SrLi2Ni (Cmcm), on the lattice of SrLi2Pd
functional: HSE06
calculated band gap: 0.00 eV

NiPdZn₁₀ (Imm2), uniaxially strained by +2.25% along [010]
functional: GGA-PBEsol
volume: 13.4 Å³ per atom

Ba₂InAsP (P2₁/m), under an applied pressure of 0.5 GPa
functional: HSE06
density of states within about 0.2 eV of the Fermi level: 0.314 states/eV per atom

Ba₂OsP₂ (I4/mmm), under an applied pressure of 3 GPa
functional: r²SCAN
magnetic moment: 0.06 μB per atom

Co₃AgAl₄ (P4/mmm)
functional: GGA-PBEsol
density of states within about 0.2 eV of the Fermi level: 0.495 states/eV per atom

Li₂CaMgCl₆ (R3)
functional: HSE06
formation energy: -2.11 eV per atom

C₆H₁₄N₈NiO₂ (P2₁/c)
functional: rev-vdW-DF2
volume: 8.8 Å³ per atom
observed: volume = 8.97 Å³/atom (100 K, diffraction)

Heusler MnCo₂Sn
functional: rSCAN
volume: 13.1 Å³ per atom
observed: volume = 13.57 Å³/atom (diffraction)

TiRu₃ (Pm3̄m)
functional: r²SCAN
density: 10.41 g/cm³
mean distance to the nearest neighbour: 2.705 Å
lattice constant a: 3.825 Å
mean distance from the Ti site to its 12 nearest neighbours: 2.705 Å

Cd4Zn4Se7Te (P3m1)
functional: GGA-PBEsol
volume: 25.9 Å³ per atom

Ir₃Co₄Ni (P4mm)
functional: MACE-MPA-0 (machine-learned potential)
elastic constant C44: 159.3 GPa
Poisson's ratio (Hill average): 0.284
longitudinal speed of sound in a polycrystal: 5.413 km/s
transverse speed of sound in a polycrystal: 2.971 km/s
elastic Debye temperature: 425.5 K

PdAuAg₂Sn₆ (P2)
functional: SCAN
remark: doubtful: it includes the strain energy of another functional's geometry
formation energy: -0.03 eV per atom

W₃VS₂Se₄Te₂ (P3m1)
functional: r2SCAN+D3(BJ)
magnetic moment: 0.08 μB per atom

Sb₄SeTe₅ (Imm2), under an applied pressure of 3 GPa
functional: GGA-PBEsol
remark: doubtful: it relaxed to a cell whose proportions differ from the given one's by over 8%
volume: 28.1 Å³ per atom

Ta₂MoS₄Te₂ (P3m1)
functional: r2SCAN+D3(BJ)
volume: 21.8 Å³ per atom

6R-TaS₂ (R3m), biaxial ε∥ = -4.5%, (0001) plane
functional: LDA
density of states within about 0.2 eV of the Fermi level: 0.538 states/eV per atom

Sc₄Co₂NiZn (R3̄m), uniaxially strained by +1.5% along [11̄00]
functional: GGA-PBEsol
volume: 15.6 Å³ per atom

Sc₆AsN₅ (P31m), +1% (0001) biaxial strain, out-of-plane dimension fixed
functional: HSE06
mean distance to the nearest neighbour: 2.142 Å
shortest distance from As to its first shell of neighbours: 2.584 Å
longest distance from As to its first shell of neighbours: 2.757 Å

C₇H₅Br₂NO₂ (P1̄)
functional: MN12-SX
calculated smallest direct gap: 3.826 eV

SnZnSi2O6 (R3), on the lattice of SnZnGe2O6
functional: r2SCAN+rVV10
onset of strong absorption (10 per μm): 3.589 eV
reflectance at 589 nm: 11.02 %
refractive index at 589 nm: 1.994
extinction coefficient at 589 nm: 0.000
refractive index at 193 nm: 1.775
extinction coefficient at 193 nm: 0.741

InGa₄N₃Sb₂ (Imm2)
functional: GGA-PBEsol
formation energy: -0.07 eV per atom

Sr₂Zn₃Al₅ (P4̄m2)
functional: PET-OMAD-S (machine-learned potential)
remark: without LO-TO splitting
highest zone-center phonon: 324 cm⁻¹

In₅AlP₄Sb₂ (Cm), uniaxially strained by +0.5% along [010]
functional: PET-OMAD-S (machine-learned potential)
volume: 27.4 Å³ per atom

LiTi₂C (R3̄m)
functional: MS0
magnetic moment: 0.18 μB per atom

Cu₂CrSiSe₄ (I4̄2m)
functional: GGA-PBEsol
volume: 20.9 Å³ per atom

LaNi4Pb (Cmmm)
functional: SOGGA
density of states within about 0.2 eV of the Fermi level: 0.835 states/eV per atom

In₇Sn₅ (Pmm2)
functional: r2SCAN+SOC
remark: doubtful
density of states within about 0.4 eV of the Fermi level: 0.424 states/eV per atom

Pd₃Se₂ (R32)
functional: HSEsol
density of states within about 0.2 eV of the Fermi level: 0.276 states/eV per atom
shear modulus (Hill average): 37.66 GPa
Young's modulus (Hill average): 101.3 GPa
elastic constant C11: 166.7 GPa
elastic constant C12: 108.8 GPa
elastic constant C13: 65.49 GPa

Mn₂CoGe (P4/mmm), biaxial ε∥ = +1.5%, (001) plane
functional: GGA-PBEsol
strain normal to the (001) plane: -1.500 %

Nb₂WAl (P4/mmm)
functional: PET-MAD-S 1.6 (machine-learned potential)
elastic constant C44: 72.57 GPa
Poisson's ratio (Hill average): 0.316
longitudinal speed of sound in a polycrystal: 5.099 km/s
transverse speed of sound in a polycrystal: 2.645 km/s
elastic Debye temperature: 343.7 K

RbCuScF₆ (P312)
functional: SevenNet-l3i5 (machine-learned potential)
remark: without LO-TO splitting
highest zone-center phonon: 448 cm⁻¹

CsH (Pm3̄m), +3% (111) biaxial strain, out-of-plane dimension fixed
functional: GGA-PBEsol
hole mass (harmonic mean over directions): 0.413 m_e
energy relative to the unstrained cell: 4.115 meV/atom
mean in-plane stress, positive in tension: 0.860 GPa